First-principles data

With DFT (r2SCAN), we obtain for BaThSc₂OsGeN (No. 129) a magnetic moment of 0.00 μB/atom. With DFT (r2SCAN), we obtain for Mn₂₃B₂C₄ (No. 44) a volume of 10.8 Å³/atom. With DFT (r2SCAN), we obtain for V₆O₁₃ (No. 12) a shear modulus of 74 GPa and a Young's modulus of 196 GPa. Calculations on Hf₄Ni₂O (No. 227) with DFT (r2SCAN) yield a flatness of the equilibrium shape of 1 and an elongation of the equilibrium shape of 1. With DFT (r2SCAN), we obtain for Hᵢ in MgHf₂TiN₄ (No. 123) a binding energy of one added H atom of -1.87 eV, a volume that one added H atom takes up of 4.1 Å³ and a change of the cell's net moment with one H atom added of 0.02 μB. Calculations on Lu₂Sc₂Si₂C (No. 139) with DFT (r2SCAN) yield a formation energy of -0.82 eV/atom. With DFT (r2SCAN), we obtain for Na₄Pb₂Si₃O₁₂ (No. 167) a volume of 13.1 Å³/atom. Calculations on the (11-20) surface of CoSe (R3m) (no spin) with DFT (PBEsol) yield a surface energy of 0.53 J/m2. In the lab, Cu2O(SeO3) (P213) shows an ordered moment of 0.92 μB (cubic chiral, for Cu, 20 K, neutron powder diffraction) and a saturation moment per atom of 0.151 μB (single crystal, 5 K, magnetometry). With r2SCAN+U, we obtain for cubic Cu₂O(SeO₃) a largest atomic moment of 0.69 μB, a magnetisation of 0.13 T and a lead of parallel spins over the best other order of -11 meV per magnetic atom. With DFT (r2SCAN), we obtain for Pt4SnSi3 (P21) a magnetic moment of 0.00 μB/atom. Calculations on Ti4CuO2 (Cmcm) with DFT (r2SCAN) yield a formation energy of -1.66 eV/atom. With DFT (r2SCAN), we obtain for ordered SrGa₀.₅Al₀.₅ (No. 160) a density of 3.18 g/cm³, an energy above competing phases of 9 meV/atom, a cohesive energy of 2.88 eV/atom and a states at Fermi level of 0.35 per eV per atom.